r²SCAN run on Sr₂Mn₂O₅ [#55] finished: energy of formation = -2.64 eV per atom
r²SCAN run on ZnInGaS₄ [#82] finished: energy of formation = -0.86 eV per atom
r²SCAN run on ScTi₃N₄ [#166] finished: energy of formation = -2.00 eV per atom
r²SCAN run on V2SnC MAX phase [P63/mmc] finished: energy of formation = -0.39 eV per atom
r²SCAN run on La₈Ge₅Te [#82] finished: energy of formation = -1.07 eV per atom
r²SCAN run on MgZrF₆ (magnesium hexafluorozirconate) [#225] finished: energy of formation = -3.97 eV per atom
r²SCAN run on Ca4AsI5 [C2/m] finished: energy of formation = -1.79 eV per atom
r²SCAN run on Li₅GaF₈ [#65] finished: energy of formation = -3.08 eV per atom
r2SCAN+rVV10 run on Sc4Bi3Se [Cmmm] finished: energy of formation = -1.07 eV per atom
r²SCAN run on Rb₂LaNb₂O₇ [#63] finished: energy of formation = -2.92 eV per atom
r²SCAN run on Ba₂S₃ [#109] finished: energy of formation = -1.93 eV per atom
r2SCAN+U run on CsBa₂Cr₂F₁₁ [#139] finished: energy of formation = -3.56 eV per atom
HSEsol run on OsAl₂ [#139] finished: energy of formation = -0.72 eV per atom
r²SCAN run on Zr₅Co [#63] finished: energy of formation = -0.02 eV per atom
r²SCAN run on Fe₃Cu [#221] finished: energy of formation = 0.12 eV per atom
r²SCAN run on antiperovskite La3InN [Pm-3m] finished: energy of formation = -1.04 eV per atom
r²SCAN run on LiSbTeO₆ [#163] finished: energy of formation = -1.45 eV per atom
r²SCAN run on Li₆CuGa₂ [#166] finished: energy of formation = -0.20 eV per atom
r²SCAN run on half-Heusler LiCdAs [#216] finished: energy of formation = -0.59 eV per atom
r2SCAN+U run on MnFeNb₄O₁₂ [#18] finished: energy of formation = -2.79 eV per atom
r²SCAN run on CaAu₃Ga₂ [#62], nonmagnetic calculation finished: energy of formation = -0.53 eV per atom
r²SCAN run on LaMn₄Si₂ [#136], nonmagnetic calculation finished: energy of formation = 0.06 eV per atom
r²SCAN run on NaSr₂AlP₃ [#12] finished: energy of formation = -1.07 eV per atom
r2SCAN+rVV10 run on HAsO₃ (metaarsenic acid) [#14] finished: energy of formation = -1.19 eV per atom
r²SCAN run on Al₂IrO₆ [#58] finished: energy of formation = -2.04 eV per atom
r²SCAN run on Mg₄Pd₃Cu [#166] finished: energy of formation = -0.55 eV per atom
HSEsol run on WMoO₄ [#4] finished: energy of formation = -2.00 eV per atom
r²SCAN run on Sr₂FeAl₃O₈ [#4] finished: energy of formation = -3.00 eV per atom
r2SCAN+rVV10 run on CdZnTe₂ [#122] finished: energy of formation = -0.52 eV per atom
HSE06 run on LaCrO₄ (lanthanum chromate(V)) [#14] finished: energy of formation = -2.58 eV per atom
PBEsol run on rock-salt ZrN [Fm-3m] finished: energy of formation = -1.93 eV per atom [experiment: formation enthalpy = -365.3 kJ/mol (298 K, NIST-JANAF thermochemical tables)]
r2SCAN+rVV10 run on Sr₄Bi₂O [#107] finished: energy of formation = -1.74 eV per atom